First-principles data

ZrTaSnS$_{6}$ (#156); DFT (LDA); atomic volume 20.2 A^3/atom
Hf$_{2}$Pt$_{2}$ZnHg (#2); TM; atomic volume 17.6 A^3/atom
VSeTe (#12); BEEF-vdW (remark: doubtful); atomic volume 24.8 A^3/atom
B3 LiCl; PBEsol+SOC; atomic volume 20.1 A^3/atom [lab value: LiCl (Fm-3m): volume = 17.00 Å³/atom (diffraction)]
Ti$_{3}$MoC$_{3}$N (#38); GFN1-xTB (tight binding); atomic volume 9.7 A^3/atom
ordered Mg$_{0.8}$Zn$_{0.2}$Te (#119); DFT (r2SCAN); atomic volume 32.7 A^3/atom
Ag$_{2}$CdTiTe$_{4}$ (#121); hybrid DFT (HSE06); atomic volume 32.7 A^3/atom
Ta2HfSi2C5 (P3m1); DFT-PBEsol; atomic volume 12.8 A^3/atom